| Formula | Space group | System | measured | Theory | Result |
|---|---|---|---|---|---|
| NbSi₄C₅ | R3m, #160 | - | - | DFT (PBEsol) | average volume per atom 11 Å3/atom |
| Mg₂FeO₄ | Cmmm, #65 | spins 120° spiral | - | DFT (PBEsol) | magnetization M 0.0 Bohr magnetons per atom |
| hexagonal lithium iodate | - | -1% uniaxial strain along [0001] | unstrained LiIO3 (P63): volume = 13.44 Å³/atom (diffraction) | DFT (LDA) | average volume per atom 12 Å3/atom |
| B-tantalum pentoxide | - | -3% uniaxial strain along [100] | Ta2O5 (C2/c): a = 12.785, b = 4.854, c = 5.528 Å (X-ray powder diffraction, on the paper's own axes); unstrained Ta2O5 (phase not stated): density = 8.2 g/cm³ (printed as specific gravity) | hybrid DFT (HSE06) | lattice parameter a 12.43 angstrom; unit-cell parameter b 4.920 angstrom; unit cell dimension c 5.572 angstrom; crystal density 8.843 g/cm³; nearest-neighbor distance averaged over all atoms 1.880 angstrom; min. Ta–1NN distance 1.826 angstrom |